Calculated properties

Q: What does GGA-PBEsol give for Y2Mn2O7 (Fd-3m) (-1.5% biaxial strain in the (001) plane)?
A: The mean atomic volume is 11 Å3/atom.
Experimentally, unstrained Y2Mn2O7 (Fd-3m) has a volume of 11.06 Å³/atom (298 K, diffraction).

Q: What does rev-vdW-DF2 give for CrVN2Cl2 (P-6m2, hexagonal) (remark: not the ground state)?
A: The mean atomic volume is 16 Å3/atom.

Q: What does MACE-MPA-0+D3(BJ) (machine-learned potential) give for Sr3Zr2O7 (I4/mmm, tetragonal)?
A: The mean atomic volume is 15 Å3/atom.

Task: estimate the PW91 result for In2GaAlN4 (I-4).
Answer: mean atomic volume 14 Å3/atom

Task: estimate the CHGNet 0.3.0 (machine-learned potential) result for Pb3Cu3Sb2WO14 (P321, trigonal).
Answer: mean atomic volume 16 Å3/atom

Task: estimate the PET-OMat-S (machine-learned potential) result for LuNbO4 (P-4m2, tetragonal) (pressure: 5 GPa).
Answer: mean atomic volume 11 Å3/atom

Q: What does PBE+D3(BJ) give for 15R-ZnS?
A: The mean atomic volume is 20 Å3/atom.
As measured, ZnS (R3m) has a volume of 19.85 Å³/atom (15-layer polytype, diffraction).

Task: estimate the GGA-PBE result for Nd2SbO2 (I4/mmm, tetragonal) (under biaxial strain of -1% in the (110) plane).
Answer: mean atomic volume 21 Å3/atom

Q: What does revPBE+D3(BJ) give for CaMgSeTe (R3m, rhombohedral)?
A: The mean atomic volume is 25 Å3/atom.

Q: What does r²SCAN give for Cd2Zn2Se3Te (Cm, monoclinic) (under biaxial strain of -3% in the (001) plane)?
A: The mean atomic volume is 26 Å3/atom.

Q: What does Stillinger-Weber (force field) give for Hg2Cd2S3Se (P3m1, trigonal)?
A: The mean atomic volume is 26 Å3/atom.

Task: estimate the GGA-PBEsol result for AsCoO3 (P4mm, tetragonal) (pressure: 6 GPa).
Answer: mean atomic volume 10 Å3/atom

Task: estimate the PBE+U result for NaSrNi2F7 (Imma, orthorhombic).
Answer: mean atomic volume 13 Å3/atom

Q: What does r²SCAN+D3(BJ) give for NbW2MoS8 (P3m1)?
A: The mean atomic volume is 18 Å3/atom.

Q: What does PET-OMAD-S (machine-learned potential) give for Cd3Zn3SSe5 (P3m1, trigonal)?
A: The mean atomic volume is 25 Å3/atom.

Q: What does GGA-PBEsol give for Mn2SSe (P3m1) (+1.6% biaxial strain in the (10-10) plane) (remark: not the ground state)?
A: The mean atomic volume is 23 Å3/atom.

Task: estimate the rev-vdW-DF2 result for MnNiP2S6 (C2, monoclinic) (under biaxial strain of +1.2% in the (001) plane).
Answer: mean atomic volume 19 Å3/atom

Task: estimate the GGA-PBE result for Sn4SiGe5 (Imm2) (+3% biaxial strain in the (001) plane).
Answer: mean atomic volume 29 Å3/atom

Q: What does GGA-PBE give for YAlO3 (R-3c) (-1.2% uniaxial strain along [0001])?
A: The mean atomic volume is 10 Å3/atom.
Experiment gives unstrained YAlO3 (P63/mmc) a volume of 12.34 Å³/atom (diffraction).

Q: What does r²SCAN give for WO3 (Cmcm, orthorhombic) (-1% uniaxial strain parallel to [100])?
A: The mean atomic volume is 14 Å3/atom.
As measured, unstrained WO3 (P21/c) has a volume of 13.22 Å³/atom (diffraction).

Q: What does PET-OMat-S (machine-learned potential) give for PdNiSn2 (Pmc21, orthorhombic) (-3% uniaxial strain parallel to [010])?
A: The mean atomic volume is 18 Å3/atom.

Task: estimate the PET-OMat-S (machine-learned potential) result for Cd2STe (R3m, rhombohedral).
Answer: mean atomic volume 31 Å3/atom

Task: estimate the PBE+D4 result for S (P3121).
Answer: mean atomic volume 23 Å3/atom
In the lab, S (Fddd) shows a volume of 25.78 Å³/atom (diffraction).

Q: What does LDA give for Si3Ge2Sn (P3m1, trigonal) (+1.5% uniaxial strain parallel to [1-100])?
A: The mean atomic volume is 22 Å3/atom.

Task: estimate the BLYP result for Ga6SbBi5 (Cm, monoclinic) (-3% uniaxial strain parallel to [010]).
Answer: mean atomic volume 35 Å3/atom

Task: estimate the LDA result for LiI (Fm-3m, cubic) (pressure: 1 GPa).
Answer: mean atomic volume 24 Å3/atom
When LiI (Fm-3m) at ambient pressure is measured, the volume is 27.00 Å³/atom (diffraction).

Task: estimate the rev-vdW-DF2 result for WReSe4 (P-6m2, hexagonal).
Answer: mean atomic volume 20 Å3/atom

Q: What does rev-vdW-DF2 give for NbW3S8 (Imm2, orthorhombic)?
A: The mean atomic volume is 18 Å3/atom.

Task: estimate the GGA-PBEsol result for FeB-type YCu.
Answer: mean atomic volume 21 Å3/atom

Task: estimate the GFN1-xTB (tight binding) result for zinc-blende GaN (F-43m).
Answer: mean atomic volume 13 Å3/atom
As measured, GaN (P63mc) has a volume of 11.52 Å³/atom (diffraction).

Task: estimate the MACE-MPA-0+D3(BJ) (machine-learned potential) result for In3GaP3As (R3m, rhombohedral) (under biaxial strain of +2% in the (0001) plane).
Answer: mean atomic volume 26 Å3/atom

Q: What does SevenNet-l3i5 (machine-learned potential) give for ScTaO4 (Pc, monoclinic) (pressure: 12 GPa)?
A: The mean atomic volume is 10 Å3/atom.